First-principles data

Ba3Sn3Si2O13 in P-62m was studied in r2SCAN, where its volume equals 14.0 Å³ per atom.
W2Re2C in P-3m1, trigonal was studied in r2SCAN, where its volume equals 13.5 Å³ per atom.
Within r2SCAN, Mg4Pt7Ga6 in Im-3m is found to have a volume of 16.1 Å³ per atom.
Within r2SCAN+rVV10, CaAg2(O2)Br2 in C2/m, monoclinic is found to have a volume of 19.2 Å³ per atom.
PtGeS in P213, cubic was studied in r2SCAN, where its volume equals 17.2 Å³ per atom.
Within r2SCAN+rVV10, KMgHF2 in P4/mmm, tetragonal is found to have a volume of 12.5 Å³ per atom.
Within r2SCAN+rVV10, CsBaP in Pbcn, orthorhombic is found to have a volume of 37.9 Å³ per atom.
MoSi2N4 in P63/mmc, hexagonal was studied in r2SCAN+rVV10, where its volume equals 10.2 Å³ per atom.
Within r2SCAN, ZnAl3GeN5 in P2221, orthorhombic is found to have a volume of 10.8 Å³ per atom.
Within r2SCAN+rVV10, TaAs4 in C2/c, monoclinic is found to have a volume of 20.7 Å³ per atom.
Measurements on Ba3ZnSb2O9 (P63/mmc) find a volume of 14.29 Å³/atom (diffraction). Within r2SCAN, Ba3ZnSb2O9 in P-3m1 is found to have a volume of 13.7 Å³ per atom.
Mo2CrSi2B6P12 in C2, monoclinic was studied in HSE06, where its volume equals 15.6 Å³ per atom.
Within r2SCAN, LiCu2Sn in Pmmn is found to have a volume of 14.5 Å³ per atom.
Within r2SCAN+U, RbScTiV2O8 in Cm, monoclinic is found to have a volume of 12.0 Å³ per atom.
Ag3Ir7S12 in P-31m, trigonal (spin polarization neglected) was studied in HSE06, where its volume equals 19.0 Å³ per atom.
Within r2SCAN+rVV10, Cs2Sb2(O2)F10 in P2/m, monoclinic is found to have a volume of 17.9 Å³ per atom.
MnCo2As in Fm-3m, cubic was studied in r2SCAN, where its volume equals 11.8 Å³ per atom.
Ra2HgSn in Fm-3m, cubic was studied in r2SCAN, where its volume equals 40.8 Å³ per atom.
HgZnSe2 in Pna21, orthorhombic was studied in HSE06, where its volume equals 26.1 Å³ per atom.
HgTaHS2 in P-6m2, hexagonal was studied in r2SCAN+rVV10, where its volume equals 17.8 Å³ per atom.
When HfN (Fm-3m) is measured, the volume is 11.53 Å³/atom (diffraction). HfN in P63/mmc was studied in r2SCAN, where its volume equals 11.6 Å³ per atom.
ScAsSe in P4/nmm, tetragonal was studied in r2SCAN, where its volume equals 19.6 Å³ per atom.
Cd3Se4 in P-421m, tetragonal was studied in r2SCAN+rVV10, where its volume equals 26.5 Å³ per atom.
ZrMoN2 in Pnma was studied in r2SCAN, where its volume equals 11.0 Å³ per atom.